Computed values

compound  space group  system  theory  result  measured
Mo2PtN3  P-6m2, No. 187  (11-20) surface plane  r²SCAN  surface formation energy 2.52 J m-2  -
FeCo2Si  F-43m, No. 216  -  r²SCAN  bulk modulus B0 200 GPa  -
Ga2SrTe4  Cccm, No. 66  -  r²SCAN+rVV10  mean atomic volume 32.8 A^3/atom  volume = 32.54 Å³/atom (diffraction)
PbIr2S4  Fd-3m  -  r²SCAN  bulk modulus B0 109 GPa  -